Calculated properties

potassium lanthanum iodide (K3LaI6) (space group Fm-3m); PBEsol; lowest ω_opt(Γ) (< 0 if imaginary) -50.52 cm⁻¹
buetschliite (K2CaC2O6), +4.5% uniaxial strain along [1-100], other dimensions held; PBEsol; lowest ω_opt(Γ) (< 0 if imaginary) 42.68 cm⁻¹; average high-frequency dielectric constant 2.570; static refractive index n(0) averaged over directions 1.603 [expt.: unstrained K2CaC2O6 (R-3m): refractive index = 1.453 (at 589 nm, along c)]
Ta2CN (space group P-6m2), -1.2% uniaxial strain along [0001]; PBE; lowest ω_opt(Γ) (< 0 if imaginary) 127.9 cm⁻¹
MoS2, sheet, -1.2% biaxial strain in its plane; LDA; lowest ω_opt(Γ) (< 0 if imaginary) 292.8 cm⁻¹
ordered Mg0.75Zn0.25O (space group Pm-3m), +0.5% uniaxial strain along [110]; PBE; lowest ω_opt(Γ) (< 0 if imaginary) 176.3 cm⁻¹; average high-frequency dielectric constant 3.731; static refractive index n(0) averaged over directions 1.932
TiCu intermetallic (space group P-6m2), -2.4% biaxial strain in the (0001) plane, other dimensions held; PBEsol; lowest ω_opt(Γ) (< 0 if imaginary) 125.0 cm⁻¹
cubic Li3Bi, +2.4% biaxial strain in the (001) plane; r2SCAN; lowest ω_opt(Γ) (< 0 if imaginary) 137.3 cm⁻¹
NbFeP (space group F-43m); BLYP; lowest ω_opt(Γ) (< 0 if imaginary) 258.5 cm⁻¹